* Li₂ZnTaO₄ [#187]: r²SCAN (remark: doubtful: it includes the strain energy of another functional's geometry) E_f -2.2 eV per atom
* WSi₃O₈ [#25]: GGA-PBE density 6.147 g cm⁻³, average distance from each atom to its closest neighbor 1.810 Å, lattice parameter a 6.069 Å, lattice parameter b 6.149 Å, c lattice constant 5.735 Å, average of the 6 shortest interatomic distances from the W site 1.983 Å
* CeNi₄Ge [#65]: MACE-MPA-0 (machine-learned potential) (remark: without LO-TO splitting) maximum zone-center phonon frequency (no LO-TO splitting) 298 cm^-1
* YAlN2 [C2]: PET-OMat-S (machine-learned potential) cell volume per atom 14 A^3/atom
* HfO₂ [#137], shear strain of +4.5% between the [001] and [100] directions: HSE06@PBE calculated minimum vertical band gap 6.649 eV [lab value: unstrained HfO2 (monoclinic, P21/c): smallest direct gap = 5.61 eV (powder, 300 K, diffuse reflectance)]
* MgHg3Ge2Se8 [C2], +1.6% biaxial strain in the (001) plane: PBEsol+D3(BJ) hole eff. mass (directional harmonic avg.) 0.126 m₀, strain energy per atom 3.545 meV/atom, average in-plane stress (tensile positive) 1.368 GPa
* HgZn₅Te₆ [#8], biaxially strained by -3% in the (100) plane: DFT-LDA hole eff. mass (directional harmonic avg.) 0.159 m₀
* α-Ti, biaxially strained by +0.5% in the (0001) plane: GGA-PBE lowest optical phonon frequency at Γ (imaginary shown as negative) 134.1 cm^-1
* GaVS₂Se₂ [#10], shear strain of +5.4% between the [010] and [100] directions: PBE+D3(BJ) average distance from each atom to its closest neighbor 2.415 Å, smallest first-neighbour distance of vanadium 2.341 Å, maximum first-shell V–neighbour separation r_max 2.486 Å
* InGaN₂ [#156], biaxially strained by -3% in the (112̄0) plane: GFN1-xTB (tight binding) strain energy per atom 13.49 meV/atom, average in-plane stress (tensile positive) -4.914 GPa
* W₃MoS₂Se₆ [#156]: r²SCAN+rVV10 calculated bandgap energy 0.9 eV
* AlGa₂P₃ [#44], under an applied pressure of 8 GPa: r²SCAN cell volume per atom 19 A^3/atom